* AcTh2PS4 [P212121, #19]: r²SCAN+rVV10 atomic volume 24.4 Å3/atom
* TaGa3 intermetallic [I4/mmm, #139]: DFT-r2SCAN E_f -0.20 eV per atom
* Li5Mn2CuP4 (lithium manganese copper phosphide) [I-4, #82]: DFT-r2SCAN atomic volume 15.5 Å3/atom
* Ba2NF [Cccm, #66]: DFT-HSE06 theoretical lowest direct bandgap 1.28 eV
* NaCaCrF6 (sodium calcium chromium fluoride) [P-31c, #163]: r²SCAN+U (remark: the magnetic order is undecided) max. atomic moment 2.41 μB, magnetization 0.29 T, magnetic energy difference ΔE = E_other − EFM (lowest-energy other order) 0.0 meV per magnetic atom
* UCoAs2 (uranium cobalt arsenide) [P4/nmm, #129]: DFT-PBE crystal density 10.48 g/cm^3, energy relative to the most stable decomposition products 21 meV atom⁻¹, atomisation energy per atom 4.88 eV per atom, DOS at EF 1.44 per eV per atom
* B2 YbAg: DFT-r2SCAN crystal density 9.86 g/cm^3, energy relative to the most stable decomposition products -34 meV atom⁻¹, atomisation energy per atom 2.79 eV per atom, DOS at EF 1.02 per eV per atom; vs measured: density = 9.36 g/cm³ (high-temperature form, CsCl type, X-ray density, X-ray diffraction)
* Na2ZnSiO4 [I-42m, #121]: DFT-r2SCAN theoretical lowest direct bandgap 3.92 eV
* NbBr4F [I4/m, #87], start: HSE06: G0W0@HSE06 lowest direct QP gap from one-shot GW starting from HSE06 3.31 eV, minimum direct gap minus fundamental gap (G0W0 on HSE06) 0.08 eV
* NaMnF3 (sodium manganese fluoride) [P1, #1]: DFT-r2SCAN E_f -2.92 eV per atom
* KGdTe4 [P4/nbm]: r²SCAN+rVV10 theoretical lowest direct bandgap 0.59 eV
* Ba2H3I [P-3m1]: DFT-HSE06 E_f -0.99 eV per atom
* SrPdSn3 [I4mm]: DFT-r2SCAN theoretical electronic band gap 0.00 eV
* kermesite (Sb2OS2) [P-1, #2]: r²SCAN+rVV10 atomic volume 22.3 Å3/atom; vs measured: volume = 22.01 Å³/atom (diffraction)
* CsY2Au2 intermetallic [I4/mmm, #139]: DFT-PBE crystal density 5.78 g/cm^3, energy relative to the most stable decomposition products 392 meV atom⁻¹, atomisation energy per atom 3.37 eV per atom, DOS at EF 1.00 per eV per atom
* YNiAl intermetallic [P-62m, #189]: DFT-r2SCAN crystal density 5.35 g/cm^3, energy relative to the most stable decomposition products 8 meV atom⁻¹, atomisation energy per atom 4.71 eV per atom, DOS at EF 0.78 per eV per atom